Calculated properties

* β-Pt₂Si: PET-OMat-S (machine-learned potential) V/N 15 Å³/atom [measured: Pt2Si (I4/mmm): volume = 15.49 Å³/atom (diffraction)]
* L12 ScAl₃: DFT (r2SCAN) V/N 17 Å³/atom
* Ni₂TeCS₂ (#4), (001) plane strained biaxially by +0.5%: PET-OMat-S (machine-learned potential) V/N 16 Å³/atom
* monoclinic InSe: SevenNet-0+D3(BJ) (machine-learned potential) V/N 26 Å³/atom
* TiAl₂NbCo₈ (#156): SevenNet-l3i5 (machine-learned potential) bulk modulus K 186 GPa
* ReAsF (#187), pressure: 1 GPa: optB86b-vdW V/N 15 Å³/atom
* ordered Sn₀.₅Ge₀.₅Pb₃ (#111), (001) plane strained biaxially by +0.75%: PET-MAD-S 1.6 (machine-learned potential) V/N 38 Å³/atom
* Mn₂Fe₂Ta₂O₉ (#165): PBE+U V/N 12 Å³/atom
* CoAg (#129): EAM (force field) arithmetic mean of the Voigt and Reuss shear moduli 45.99 GPa, isotropic Young's modulus in the Voigt–Reuss–Hill (VRH) scheme 123.9 GPa, elastic stiffness constant C11 209.4 GPa, elastic stiffness constant C12 82.19 GPa, elastic stiffness constant C13 121.9 GPa, elastic stiffness constant C33 151.0 GPa
* PtPd₂NiSi₄ (#6): PET-OMat-S (machine-learned potential) formation energy per atom -0.5 eV per atom
* GaAlN2 (P3m1): DFT (r2SCAN) computed direct band gap 3.161 eV
* MnAu (#221), +1% axial strain along [001] at fixed cross-section: DFT (LDA) average DOS within approximately ±0.4 eV of the Fermi level 0.643 states/eV per atom, largest local magnetic moment (spin contribution) 3.502 μB, strain energy per atom 0.680 meV per atom, longitudinal stress in uniaxial tension (+) or compression (−) 1.565 GPa [measured: unstrained MnAu (CsCl type, tetragonally distorted at room temperature, P4/mmm): ordered moment = 4.6 μB (for Mn, extrapolated to 0 K)]
* MoFeSn (#194): WC magnetic moment 0.0 Bohr magnetons per atom
* full-Heusler MnCo₂Sb: DFT (PBEsol) (remark: doubtful) average DOS within approximately ±0.2 eV of the Fermi level 0.520 states/eV per atom, DOS spin polarization near EF -13.32 %
* Ge₃As₄ (#173): DFT (PBEsol) V/N 26 Å³/atom
* ordered BiSbS₁.₅Te₁.₅ (#160): SevenNet-0+D3(BJ) (machine-learned potential) V/N 28 Å³/atom